DFT results

crystal; symmetry; system; method; remark; result; expt.
hexagonal Ta2CN; P-6m2, No. 187; -; PBEsol; -; "D_calc 14.73 g/cc; average nearest-neighbor distance ⟨d_NN⟩ 2.228 Å"; -
MgTiO3; R-3c; -; PBEsol; -; formation energy per atom -2.94 eV atom⁻¹; MgTiO3 (geikelite, R-3): formation enthalpy -1572.8 kJ/mol (298.15 K)
B1 LiCl; -; -; PBE+D4; -; mean atomic volume 16.4 Å³/atom; volume 17.00 Å³/atom (diffraction)
hexagonal NbTiCN; P-6m2, No. 187; -; PET-MAD-S 1.6 (machine-learned potential); without LO-TO splitting; top zone-centre optical mode 635 cm-1; -
monoclinic B6P3AsSb2; Pm, No. 6; -; SevenNet-0 (machine-learned potential); -; lowest Γ-point phonon frequency excluding acoustic modes (imaginary reported as negative) 82.07 cm-1; -
hexagonal Hf2MoC3; P63mc, No. 186; -; PBEsol; -; mean atomic volume 14.3 Å³/atom; -
MgLaHg2; Fm-3m; +2% uniaxial strain along [110]; PBEsol; -; theoretical VBM–CBM gap 0.00 eV; -
monoclinic NbYO4; P21/c, No. 14; uniaxial strain ε = +2.4% along [001]; revPBE; doubtful: the differences between the cells may be largely numerical noise or rounding; hole conductivity effective mass (directional harmonic mean) 6.748 m_e; -
monoclinic ZnHgCdS3; Cm, No. 8; -; PBE; -; formation energy per atom -0.51 eV atom⁻¹; -
monoclinic SnNi2Pd2Si3; Pm, No. 6; -; PBEsol; -; formation energy per atom -0.45 eV atom⁻¹; -
monoclinic ZrSe2; P21/c, No. 14; -; PW91; -; theoretical minimum direct band gap 0.588 eV; ZrSe2 (P-3m1): smallest direct gap 1.61 eV
trigonal TiSnS2Se2; P3m1, No. 156; -; r2SCAN+rVV10; -; mean atomic volume 22.8 Å³/atom; -
tetragonal GaLuSrO4; I4mm, No. 107; -; PBE; -; hole conductivity effective mass (directional harmonic mean) 1.496 m_e; -
orthorhombic GaMnMg2O5; Ima2, No. 46; -; PBE+U; -; formation energy per atom -2.35 eV atom⁻¹; -
trigonal SnZrHfS6; P3m1, No. 156; under biaxial strain of +1% in the (0001) plane; PBE+D3(BJ); -; "E(ε) − E(0) 1.926 meV/atom; average in-plane stress (tensile positive) 1.559 GPa"; -
tetragonal Au3Co3Ru2; P4mm, No. 99; -; MS2; doubtful: it includes the strain energy of another functional's geometry; formation energy per atom 0.24 eV atom⁻¹; -
orthorhombic WTiO5; Pmn21, No. 31; -; r2SCAN; -; maximum first-shell bond length around titanium 1.684 Å; -
tetragonal FeRbCs2F5; P4/mbm, No. 127; -; PBE+U; -; mean atomic volume 23.8 Å³/atom; -
tetragonal BiLaSr2O6; P4/mmm, No. 123; -; PBEsol; -; "D_calc 6.078 g/cc; average nearest-neighbor distance ⟨d_NN⟩ 2.335 Å; length of lattice vector a 4.400 Å; cell length c 8.738 Å; mean La-site bond distance (CN = 6) 2.240 Å"; -
trigonal SnIn6Au2; P-3m1, No. 164; +2.4% biaxial strain in (0001), no Poisson relaxation; PBEsol; doubtful; "D(E) averaged from about 0.4 eV below to about 0.4 eV above E_F 0.350 states/eV per atom; E(ε) − E(0) 10.76 meV/atom"; -
CuPt-ordered InGaAs2; R3m; -1% biaxial strain in the (0001) plane; PBE; -; "length of lattice vector a 4.178 Å; cell length c 20.84 Å; D_calc 5.287 g/cc; average nearest-neighbor distance ⟨d_NN⟩ 2.528 Å; smallest first-neighbour distance of gallium 2.481 Å; maximum first-shell bond length around gallium 2.537 Å"; -
LuNi2B2C; I4/mmm; +3.6% biaxial strain in the (110) plane; PBEsol; -; theoretical VBM–CBM gap 0.00 eV; unstrained LuNi2B2C (I4/mmm): band gap 0 eV (a metal, no gap)
tetragonal Pd2LaSi2; I4/mmm, No. 139; -; SevenNet-0 (machine-learned potential); -; mean atomic volume 18.5 Å³/atom; -
cubic TiO2; Fd-3m, No. 227; -; LDA; -; "Hill-averaged shear modulus G_H 17.49 GPa; Young's modulus (Voigt–Reuss–Hill average) 49.62 GPa"; "TiO2 (phase not stated): shear modulus 111.5 GPa (ceramic, pore-free); TiO2 (tetragonal): Young's modulus 283 GPa"